DFT-LDA predicts that magnesium germanium diarsenide (I4̄2d) has a cell volume per atom of 24 Å³ per atom.

r2SCAN+D3(BJ) predicts that TlClBr₂ (P1) has a cell volume per atom of 31 Å³ per atom.

DFT-LDA predicts that PbGeSi₂O₈ (Immm) has a cell volume per atom of 10 Å³ per atom.

r²SCAN gives Si₃C (P4̄m2) (under biaxial strain of +0.8% in the (001) plane) a cell volume per atom of 15 Å³ per atom.

GGA-PBEsol predicts that A15 V₃Au (Pm3̄n) has a cell volume per atom of 14 Å³ per atom. In the lab, V3Au (Pm-3m) shows a volume of 15.57 Å³/atom (diffraction).

GGA-PBEsol gives Al₃NP₂ (P6₃mc) (under 5 GPa pressure) a cell volume per atom of 16 Å³ per atom.

GGA-PBEsol predicts that In₄Al₃PAs₆ (R3m) has a cell volume per atom of 25 Å³ per atom.

PET-MAD-S 1.6 (machine-learned potential) gives CsLiPdH₂ (I4mm) a cell volume per atom of 20 Å³ per atom.